- Pt5Pd4Fe2Mn (space group Pmm2): TPSS (remark: doubtful: it includes the strain energy of another functional's geometry) ΔHf -0.2 eV/atom
- Zr3Si3N8 (space group R-3m): PET-OMat-S+D3(BJ) (machine-learned potential) volume per atom 11 Å³ per atom
- RuLaBa2O6 (space group C2/m): vdW-DF-cx highest spin moment of any atom 1.883 μB, ΔE relative to P-1 0.01 meV per atom; vs measured: ordered moment 1.96 μB (for Ru, give or take 0.1, by neutron diffraction)
- Ga2MnLa (space group P4/mmm): r²SCAN density of electronic states g(E) within roughly 0.2 eV on either side of the Fermi level 0.454 states/eV per atom, avg. Fermi velocity vF 4.466 10⁵ m/s, spin polarisation near the Fermi level -20.13 %, highest spin moment of any atom 3.726 μB